{"formula": "monoclinic Cu2CdSnS2Se2", "sg": "Pc", "xc": "evGW0@r2SCAN", "theoretical band gap E_g [eV]": 0.35}
{"formula": "WTa3Te8", "sg": "P-6m2", "xc": "SCAN", "theoretical band gap E_g [eV]": 0.00}
{"formula": "monoclinic CsAlSe2", "sg": "C2/c", "case": "same cell size and shape as CsGaSe2", "xc": "r2SCAN meta-GGA", "theoretical band gap E_g [eV]": 3.35}
{"formula": "orthorhombic ordered Hf0.75Zr0.25O2", "sg": "Amm2", "case": "(001) biaxial strain, ε = +2%", "xc": "optB88-vdW", "theoretical band gap E_g [eV]": 4.05}
{"formula": "SrAuS2", "sg": "R-3m", "xc": "HSE06 hybrid DFT", "theoretical band gap E_g [eV]": 0.00}
{"formula": "monoclinic K2NiPbO4", "sg": "P2/m", "xc": "r2SCAN meta-GGA", "theoretical band gap E_g [eV]": 1.07}
{"formula": "trigonal NaMgSbCl6", "sg": "P312", "xc": "HLE17", "theoretical band gap E_g [eV]": 3.87}
{"formula": "tetragonal La2Ru4GeSb3", "sg": "P-4m2", "xc": "DFT (PBEsol)", "theoretical band gap E_g [eV]": 0.00}
{"formula": "tetragonal Na5CuO2Te", "sg": "P4/mmm", "case": "under +3.6% shear between [100] and [001]", "xc": "DD-r2SCANH", "theoretical band gap E_g [eV]": 3.66}
{"formula": "Ta2W3Mo2", "sg": "R-3m", "case": "-1% biaxial strain in the (0001) plane", "xc": "HSE12s", "theoretical band gap E_g [eV]": 0.00}
{"formula": "monoclinic CaTiAs2O8", "sg": "C2/m", "xc": "DFT (PBEsol)", "theoretical band gap E_g [eV]": 1.95}
{"formula": "monoclinic ZrPtS3Se", "sg": "Pm", "xc": "rev-vdW-DF2", "theoretical band gap E_g [eV]": 0.56}
{"formula": "tetragonal Li2CdSiTe4", "sg": "I-42m", "xc": "PBEsol+D3(BJ)", "theoretical band gap E_g [eV]": 1.39}
{"formula": "tetragonal CrPt2Ag", "sg": "P4/mmm", "xc": "HSE06 hybrid DFT", "theoretical band gap E_g [eV]": 0.00}
{"formula": "orthorhombic Lu3AlO6", "sg": "Cmc21", "case": "(100) biaxial strain, ε = +2.4%", "xc": "HSE06 hybrid DFT", "theoretical band gap E_g [eV]": 5.70}
{"formula": "27H-silicon carbide", "sg": "P3m1", "case": "(0001) biaxial strain, ε = -0.5%", "xc": "AK13", "theoretical band gap E_g [eV]": 2.73, "measured": "unstrained SiC (α (mainly 6H), P63mc): band gap 2.86 eV (298 K)"}
{"formula": "orthorhombic In3BN4", "sg": "Imm2", "xc": "SCAN", "theoretical band gap E_g [eV]": 0.15}
{"formula": "cubic VCrMnGe", "sg": "F-43m", "xc": "DFT (PBEsol)", "remark": "doubtful", "theoretical band gap E_g [eV]": 0.00}
{"formula": "orthorhombic Nb2SbO7F", "sg": "Cmmm", "case": "(001) biaxial strain, ε = -1.5%", "xc": "HSE06 hybrid DFT", "theoretical band gap E_g [eV]": 3.46}
{"formula": "SrBa2YTe4", "sg": "P2/m", "case": "on the lattice of SrCa2YTe4", "xc": "HSE06 hybrid DFT", "theoretical band gap E_g [eV]": 0.00}
{"formula": "tetragonal Fe2PtNiN", "sg": "P4/mmm", "case": "10 GPa", "xc": "M06-SX", "theoretical band gap E_g [eV]": 0.00}
{"formula": "monoclinic Mn2IrO4", "sg": "P2/m", "xc": "HSE06 hybrid DFT", "theoretical band gap E_g [eV]": 1.90}
{"formula": "tetragonal Mn3FePd4", "sg": "P4/mmm", "xc": "HSE06 hybrid DFT", "remark": "not the ground state", "theoretical band gap E_g [eV]": 0.00}
{"formula": "triclinic C32H16B2Co2O8", "sg": "P-1", "case": "uniaxial ε_[100] = +3.6%, ε_⊥ = 0", "xc": "DFT-LDA", "theoretical band gap E_g [eV]": 1.65}
{"formula": "HfZrTaS6", "sg": "P3m1", "case": "on the lattice of HfZrTaSe6", "xc": "HSE06+D3(BJ)", "theoretical band gap E_g [eV]": 0.00}
{"formula": "Zr4N5", "sg": "I4/m", "case": "+1.6% biaxial strain in the (001) plane", "xc": "SCAN", "theoretical band gap E_g [eV]": 0.00}
{"formula": "cubic nickel (Ni)", "sg": "Fm-3m", "xc": "OFR2", "theoretical band gap E_g [eV]": 0.00, "measured": "band gap 0 eV (a metal, no gap)"}
{"formula": "trigonal zinc sulfide (ZnS)", "sg": "P3m1", "case": "4 GPa", "xc": "DFT (PBEsol)", "theoretical band gap E_g [eV]": 2.29, "measured": "ZnS (phase not stated) at ambient pressure: band gap 3.66 eV (300 K)"}
{"formula": "trigonal CaMgCu2As2", "sg": "P-3m1", "xc": "PBEsol+D3(BJ)", "theoretical band gap E_g [eV]": 0.00}
{"formula": "Fe5Pt2PdNi2", "sg": "P4/mmm", "xc": "PBEsol+DMFT", "theoretical band gap E_g [eV]": 0.00}
{"formula": "monoclinic Ag2HgSiSe2Te2", "sg": "Cm", "case": "Cm atomic arrangement with 58% mixed pairs", "xc": "HSE06 hybrid DFT", "theoretical band gap E_g [eV]": 0.66}
{"formula": "tetragonal Mn2SiSe4", "sg": "I-42m", "xc": "DD-r2SCANH", "theoretical band gap E_g [eV]": 2.84}